{"compound": "RhIr3Si4", "space_group": "Pm, No. 6", "method": "r²SCAN", "unscreened plasma frequency [eV]": 2.18, "r.m.s. Fermi speed [×10⁵ m/s]": 3.82, "product of electrical resistivity ρ and carrier mean free path λ [×10⁻¹⁶ Ω m²]": 42.0, "minimum plasma frequency [eV]": 1.26, "largest intraband plasma frequency [eV]": 3.05, "best-axis ρλ [×10⁻¹⁶ Ω m²]": 22.6}
{"compound": "BaLa2Ni", "space_group": "R3m, No. 160", "method": "r²SCAN", "mean net atomic charge of Ba from Bader analysis [e]": 0.28, "mean net atomic charge of La from Bader analysis [e]": 0.71, "mean net atomic charge of Ni from Bader analysis [e]": -1.69}
{"compound": "MgBi", "space_group": "C2/m, No. 12", "method": "r2SCAN+rVV10", "shortest Mg–Bi distance [Å]": 3.00}
{"compound": "tritin tetraoxide (Sn3O4)", "space_group": "P2_1/c, No. 14", "method": "r²SCAN", "r2SCAN band gap before spin-orbit correction [eV]": 2.12, "lab value": "Sn3O4 (P21/c): band gap = 2.61 eV (nanostructure, diffuse reflectance)"}